Computed values

formula & symmetry & case & lab value & functional & remark & result \\
\hline
InGa2BP4 & P3m1 & - & - & DFT (PBE) & doubtful: the gap is so narrow that the bands may be crossed or inverted & calculated band gap 0.1 eV \\
NaInO & F-43m & - & - & DFT (PBE) & doubtful & density of states within about 0.2 eV of the Fermi energy 0.109 states/eV per atom \\
GaAlO3 & Pmn21 & - & GaAlO3 (alloy, R-3c): band gap 6.45 eV (film, XPS energy-loss onset) & DFT-LDA & - & calculated band gap 2.5 eV \\
MgCoO2 & Pmc2_1 & -2.25% biaxial strain in the (001) plane & - & revPBE & - & magnetic moment per atom 0.0 Bohr magnetons per atom \\
GaB5N4P2 & Amm2 & at 3 GPa & - & PBE+D3(BJ) & - & maximum first-shell bond length around phosphorus 1.792 Å; relative volume change -6.946 % \\
WSeS & - & isolated sheet, +2.25% uniaxial strain along a shortest lattice vector & - & PBEsol+SOC & doubtful: the result may have an error that comes from the set-up or the analysis & electron band mass 0.30 m_e \\
ordered Ge0.875Sn0.125 & P3m1 & +1% biaxial strain in the (0001) plane & - & DFT-LDA & - & V/N 24 Å³/atom \\
Mg2ZnO3 & P-3m1 & -0.75% biaxial strain in the (0001) plane & - & DFT (PBEsol) & - & unit-cell parameter a 2.974 Å; c 7.337 Å; calculated density 4.786 g/cm^3; ⟨d_NN⟩ 2.098 Å; shortest Mg–neighbor distance in the first coordination shell 2.088 Å; maximum first-shell bond length around magnesium 2.104 Å \\
LaYAl2O6 & I-42m & +1% uniaxial strain along [001], other dimensions held & - & DFT (PBEsol) & - & ⟨d_NN⟩ 2.003 Å; shortest O–neighbor distance in the first coordination shell 1.900 Å; maximum first-shell bond length around oxygen 1.903 Å \\
ordered Hf0.5Zr0.5Ni3 & P-6m2 & +3% uniaxial strain along [11-20] & - & DFT (PBE) & - & density of states within about 0.2 eV of the Fermi energy 0.268 states/eV per atom; energy difference ΔE with respect to the unstrained lattice 6.842 meV per atom \\
V7Fe3B8 & P6/mmm & - & - & DFT (PBE) & - & V/N 9 Å³/atom \\
RuCuAl12 & Amm2 & - & - & DFT (PBEsol) & - & maximum first-shell bond length around ruthenium 2.642 Å \\